Simulation summary

* cubic Fe<sub>3</sub>Mn in No. 221: MEAM (force field) cell volume per atom 11.9 A^3/atom
* rhombohedral CdGeN<sub>2</sub> in No. 166: AM05 E<sub>f</sub> 0.62 eV/atom
* Zn2SSe in P3m1, +1% biaxial strain in the (0001) plane: PBEsol frequency of the lowest Γ-point optical mode (negative values denote imaginary frequencies) 61.39 cm-1, average lattice thermal conductivity at 300 K 15.68 W/m-K, κ<sub>lat</sub> ⊥ c at 300 K 15.98 W/m-K, lattice contribution to the c-axis thermal conductivity at 300 K 15.09 W/m-K, mean phonon thermal conductivity κ<sub>ph</sub> at 300 K, excluding phonon-isotope scattering 16.43 W/m-K
* Co4N in Pm-3m, +0.8% biaxial strain in the (001) plane: LDA N(E) within ~0.2 eV of E<sub>F</sub> 1.447 states/eV per atom, spin polarization ratio near the Fermi energy -75.15 %, largest local spin magnetic moment μ<sub>spin</sub> 1.852 μB; vs expt.: Co4N (Pm-3m): ordered moment = 1.43 μB (film, for Co, 300 K, XMCD)
* trigonal In<sub>2</sub>SiGeO<sub>6</sub> in No. 157: r²SCAN+D3(BJ)-ATM CBM effective mass 0.30 m₀
* orthorhombic Gd<sub>4</sub>P<sub>3</sub>Sb in No. 65: HSE06 net spin moment 3.50 μ_B/atom
* rhombohedral GeIn<sub>2</sub>S<sub>2</sub>Te<sub>2</sub> in No. 160, cell parameters taken from SnIn<sub>2</sub>S<sub>2</sub>Te<sub>2</sub>: rVV10 frequency of the lowest Γ-point optical mode (negative values denote imaginary frequencies) -67.01 cm-1
* trigonal La<sub>2</sub>Ag<sub>2</sub>SiZn in No. 156: r2SCAN E<sub>f</sub> -0.44 eV/atom
* cubic RhAgCs<sub>2</sub>Cl<sub>6</sub> in No. 225: r2SCAN CBM effective mass 0.46 m₀
* AuCuBr6 in R-3: HSE06 cell volume per atom 27.4 A^3/atom
* rhombohedral SrCaAg<sub>2</sub>Cl<sub>6</sub> in No. 146: HSE06 CBM effective mass 0.41 m₀
* trigonal SnVS<sub>3</sub>Te in No. 156: r²SCAN+D3(BJ) cell volume per atom 22.0 A^3/atom
* triclinic K<sub>3</sub>CsH<sub>4</sub>O<sub>4</sub> in No. 1: r2SCAN total (electronic + ionic) dielectric constant 9.7
* rhombohedral Al<sub>3</sub>ScInN<sub>5</sub> in No. 160: AM05 cell volume per atom 12.2 A^3/atom
* tetragonal Rh<sub>2</sub>LaB<sub>2</sub>C in No. 139: LDA E<sub>f</sub> -0.61 eV/atom
* tetragonal Rh<sub>3</sub>Ru in No. 123: PET-OMat-S (machine-learned potential) bulk modulus K 259 GPa